With r2SCAN, we obtain for hafnium orthosilicate (No. 141) (under biaxial strain of -0.5% in the (001) plane) a calculated energy band gap of 6.06 eV. Experimentally, unstrained HfSiO4 (amorphous) has a band gap of 6.0 eV.
Calculations on Ir3WO8 (No. 71) with HSE06 yield an enthalpy of formation of -1.12 eV atom⁻¹.
With BLYP, we obtain for Zr4Mo4SiGe3 (Pm) a DOS within ~0.4 eV of EF of 0.495 states/eV per atom.
With HSE06, we obtain for Cs3SO4H (No. 215) a volumetric mass density of 3.793 g/cm³, a nearest-neighbor distance averaged over all atoms of 2.155 Å, a lattice parameter along the a axis of 6.010 Å and a mean H-site bond distance (CN = 6) of 3.005 Å.
With LDA, we obtain for Ag2Al (No. 59) ((001) plane strained biaxially by -1.5%, remaining dimensions unchanged) a DOS within ~0.2 eV of EF of 0.304 states/eV per atom, a strain energy of 6.504 meV per atom and an average of the two in-plane principal stresses (tension taken as positive) of -4.664 GPa.
With r2SCAN, we obtain for Au5In (No. 189) a nearest-neighbor distance averaged over all atoms of 2.925 Å, a lattice parameter along the a axis of 5.071 Å, a cell length c of 4.874 Å and a mean In-site bond distance (CN = 12) of 2.946 Å.
With rev-vdW-DF2, we obtain for Cd2Al2Te5 (No. 164) an enthalpy of formation of -0.33 eV atom⁻¹.
With optB88-vdW, we obtain for Mo4AlGeC2 (No. 187) ((10-10) plane strained biaxially by +2.4%, remaining dimensions unchanged) a DOS within ~0.2 eV of EF of 0.619 states/eV per atom.
With r2SCAN, we obtain for V2O5 (Pbam) (+3% shear strain between [010] and [001]) an electron effective mass of 1.02 m_e.
Calculations on ordered WGe0.75Si1.25 (No. 8) with r2SCAN yield a smallest first-neighbour distance of silicon of 2.589 Å and a distance from silicon to the furthest atom in its first coordination sphere of 2.703 Å.
With r2SCAN, we obtain for AlHf2NbO8 (No. 119) (under biaxial strain of -2.4% in the (001) plane) an E_onset (α = 10 μm⁻¹) of 4.377 eV, an optical reflectivity at a wavelength of 589 nm of 13.53 %, a RI at 589 nm of 2.164, an Im(ñ) at 589 nm of 0.000, a RI at 193 nm of 2.630 and an Im(ñ) at 193 nm of 0.727.
With TM, we obtain for anti-CdI2-type dititanium oxide a DOS within ~0.2 eV of EF of 0.350 states/eV per atom and an average Fermi velocity of 4.009 10⁵ m/s.
Calculations on Al2SnSe (No. 122) with r2SCAN yield a single-crystal elastic constant C33 of 80.58 GPa, a single-crystal elastic constant C44 of 35.89 GPa, an isotropic Poisson ratio (VRH) of 0.272, a longitudinal sound velocity vl (polycrystalline) of 4.811 km/s, a vt (polycrystal) of 2.691 km/s and a Debye temperature from elastic wave velocities of 297.9 K.
Calculations on Ba3La3InO9 (No. 146) with SevenNet-l3i5 (machine-learned potential) yield an enthalpy of formation of -2.76 eV atom⁻¹.
Calculations on SnMoS4 (Pmma) (+0.8% biaxial strain in the (010) plane) with rev-vdW-DF2 yield a lattice parameter along the a axis of 10.83 Å, a b-axis lattice constant of 3.387 Å, a cell length c of 6.619 Å, a volumetric mass density of 4.690 g/cm³, a nearest-neighbor distance averaged over all atoms of 2.449 Å and a smallest first-neighbour distance of sulfur of 2.366 Å.
Calculations on ordered W0.5Mo0.5Pt (No. 123) with HSE12s yield a DOS within ~0.2 eV of EF of 0.523 states/eV per atom and an average Fermi velocity of 6.692 10⁵ m/s.
Calculations on m-gallium(II) telluride with LDA yield a calculated energy band gap of 0.69 eV. In the lab, GaTe (C2/m) shows a band gap of 1.66 eV (298 K).
Calculations on silicon carbide (No. 91) with PBEsol yield an atomic volume of 10.9 Å³/atom. Measurements on SiC (R3m) find a volume of 10.36 Å³/atom (diffraction).
Calculations on C4N5S3 (No. 2) (at 4.5 gigapascals) with MS-PBEl yield a DOS within ~0.4 eV of EF of 0.144 states/eV per atom.
With r2SCAN+rVV10, we obtain for C18H10F2N2O4 (No. 2) (at 1 gigapascals) a DOS within ~0.4 eV of EF of 0.079 states/eV per atom.
With r2SCAN, we obtain for Hf5ZrSn2Ge (No. 38) (uniaxial strain ∥ [010]: -1.2%) a distance from zirconium to the furthest atom in its first coordination sphere of 3.365 Å and an average transverse strain of 0.378 %.
Calculations on Ti3GaC (No. 221) (under biaxial strain of -1.5% in the (001) plane) with HSEsol+SOC yield a calculated energy band gap of 0.00 eV.
Calculations on Ca2TiRh3 (R-3m) (+3.6% biaxial strain in the (11-20) plane) with PBEsol yield an atomic volume of 18.5 Å³/atom.
Calculations on V3Se2Te4 (No. 187) with r2SCAN+rVV10 yield a volumetric mass density of 6.100 g/cm³, a nearest-neighbor distance averaged over all atoms of 2.640 Å, a lattice parameter along the a axis of 3.522 Å, a cell length c of 20.81 Å and a mean V-site bond distance (CN = 6) of 2.640 Å.